DFT results

orthorhombic MgSiN2 [Pna21] by HSE06@PBE -> calculated E_gap 5.51 eV; vs experiment: band gap = 5.6 eV (wurtzite-type superstructure, orthorhombic, powder, X-ray absorption and emission spectroscopy)
Se3S5 [I4/mmm] by DFT-PBE -> calculated E_gap 0.00 eV
niobium carbide Nb2C, slab cut parallel to the (10-10) plane, about 8 Å thick, with vanadium in place of the outermost niobium by RPBE -> calculated E_gap 0.00 eV
2H-SnS2 [P-3m1], freestanding sheet, 5L by DFT (LDA) -> calculated E_gap 1.17 eV; vs experiment: SnS2 (P-3m1): band gap = 2.27 eV (monolayer)
K2TiF6 [P-3m1] by DFT (r2SCAN) -> calculated E_gap 5.47 eV
indium gallium selenide InGaSe2 [P6_3mc], freestanding sheet, 2L by DFT (LDA) -> calculated E_gap 0.91 eV
SiO2(100) [Pna2_1], 12.7 Å thick layer by DFT (r2SCAN) -> calculated E_gap 2.94 eV; vs experiment: bulk SiO2 (phase not stated): band gap = 8.8 eV
Li4AgCuSb2 [R3m], (11-20) surface, 6.9 Å film by DFT-PBE (remark: doubtful: the gap is so narrow that the bands may be crossed or inverted) -> calculated E_gap 0.09 eV
GaAlAsSb [R3m], (11-20) surface, 8.4 Å film by HSE06@PBE -> calculated E_gap 1.42 eV
SnGeS2Se2 [Pm], sheet, 1 layer by DFT-PBEsol -> calculated E_gap 0.35 eV
BN(110) [F-43m], 7.7 Å thick layer by PBE0@PBE -> calculated E_gap 4.60 eV; vs experiment: bulk BN (zincblende, F-43m): band gap = 6.4 eV (300 K)
lanthanum yttrium oxide LaYO3 [P-3m1], (11-20)-oriented surface, 3.8 Å thick layer by DFT-PBEsol -> calculated E_gap 2.84 eV
W2SSe3 [Pmn2_1], freestanding sheet, 2L by r2SCAN+rVV10 -> calculated E_gap 1.34 eV
GaAl2As3, (100) film, about 10 Å thick ({110} on the underlying cubic axes), with Sb for the outermost As by DFT-PBEsol -> calculated E_gap 0.31 eV
sodium lithium niobium oxide NaLiNb2O6 [R3] by DFT-PBEsol -> calculated E_gap 3.98 eV
intermetallic Mg2Ag, slab cut parallel to the (001) plane, about 10 Å thick, with cadmium in place of the outermost magnesium by DFT (r2SCAN) -> calculated E_gap 0.00 eV